First-principles data

Task: estimate the mBEEF result for Y2TeH4 (#166).
Answer: atomic volume 14 Å3/atom

Q: What does PBEsol give for CoPd7 (#225) (remark: without LO-TO splitting)?
A: The ω_max(Γ) is 249 cm-1.

Q: What does r2SCAN+D4 give for Cs2InGaH4 (#38)?
A: The reciprocal of the direction-averaged inverse hole effective mass is 0.241 m0.

Q: What does PBEsol give for Y4PNS2 (P2/m) (remark: without LO-TO splitting)?
A: The ω_max(Γ) is 376 cm-1.

Task: estimate the rVV10 result for Sn3S2Se4 (#8) ((001) plane strained biaxially by +0.5%).
Answer: total energy per atom referenced to zero strain 0.264 meV/atom and average in-plane stress (σxx + σyy)/2 (tensile > 0) 0.326 GPa

Task: estimate the r2SCAN result for InGa3P4 (Amm2).
Answer: highest Gamma-point phonon wavenumber of the calculated cell 390.6 cm-1 and mixing energy relative to GaP and InP in the P42/mnm structure 24.58 meV/atom

Task: estimate the r2SCAN result for La3FeSb (#99) (remark: doubtful; without LO-TO splitting).
Answer: ω_max(Γ) 158 cm-1

Task: estimate the HSEsol result for BaCu2 (#191) (remark: without LO-TO splitting).
Answer: ω_max(Γ) 146 cm-1

Task: estimate the r2SCAN+rVV10 result for CaSnO3 (R-3).
Answer: calculated E_gap 3.8 eV
Experimentally, it has a band gap of 4.4 eV (powder, optical absorption).

Q: What does HSE12s give for InAl2 (#166) (remark: without LO-TO splitting)?
A: The ω_max(Γ) is 249 cm-1.

Q: What does r2SCAN give for Cd2OS (#156) (under 1 GPa pressure)?
A: The atomic volume is 20 Å3/atom.

Task: estimate the MGGAC result for Ga5As4Sb (#160).
Answer: effective mass of electrons 0.10 m0

Q: What does revTPSS give for SrGa2H2 (#164) (remark: doubtful: it includes the strain energy of another functional's geometry)?
A: The ΔHf is -0.5 eV per atom.

Task: estimate the r2SCAN result for Mg3HfZr2Ni6 (#71).
Answer: Hf–neighbour distance averaged over the 8 closest atoms 2.666 angstrom

Task: estimate the BEEF-vdW result for AuS2I (#20).
Answer: frequency of the lowest Γ-point optical mode (negative values denote imaginary frequencies) 20.79 cm-1

Task: estimate the HSE06+BSE result for 4H-SiC (+1.5% [0001]/[1-100] shear strain).
Answer: n_BSE(589 nm) 2.660
In experiments on unstrained SiC (4H, P63mc), the refractive index is 2.7.

Q: What does r2SCAN+rVV10 give for Ti3S2Te4 (#156)?
A: The frequency of the lowest Γ-point optical mode (negative values denote imaginary frequencies) is 20.28 cm-1.

Task: estimate the r2SCAN result for Rb2AgCuTe2 (#187).
Answer: frequency of the lowest Γ-point optical mode (negative values denote imaginary frequencies) 33.05 cm-1, direction-averaged lattice contribution to the thermal conductivity at 300 K 0.853 W/(m·K), 300 K lattice thermal conductivity (LTC) transverse to the c axis 1.033 W/(m·K), lattice thermal conductivity in the c direction at 300 K 0.492 W/(m·K) and mean κ_lat of the monoisotopic crystal at T = 300 K 0.857 W/(m·K)

Task: estimate the PBEsol result for Mg3CdSSeTe2 (#8) (under 4 GPa pressure).
Answer: low-frequency dielectric constant 8

Task: estimate the r2SCAN result for delafossite YCuO2 (#166).
Answer: ΔHf -2.6 eV per atom

Q: What does HSE06 give for CaPd2PGe (I4mm) (remark: doubtful: it includes the strain energy of another functional's geometry)?
A: The ΔHf is -0.9 eV per atom.

Q: What does PET-MAD-S 1.6 (machine-learned potential) give for In4Al2PSb5 (#156)?
A: The elastic tensor component C44 is 18.93 GPa, the ν (Hill average) is 0.292, the hardness (Vickers, empirical estimate) is 3.495 GPa, the longitudinal sound velocity vl (polycrystalline) is 3.944 km s⁻¹, the vt (polycrystal) is 2.136 km s⁻¹ and the θD from the mean sound velocity is 224.8 K.

Q: What does AFQMC give for AlBP2 (#31)?
A: The cohesion energy is 4.533 eV per atom.

Task: estimate the PBEsol result for Cd3Pt4Zn (#139).
Answer: N(E) within ~0.2 eV of EF 0.253 states/eV per atom, isotropic shear modulus μ (Hill approximation) 57.26 GPa, Hill-averaged Young's modulus 155.0 GPa, elastic tensor component C11 227.6 GPa, elastic tensor component C12 143.6 GPa and elastic tensor component C13 154.9 GPa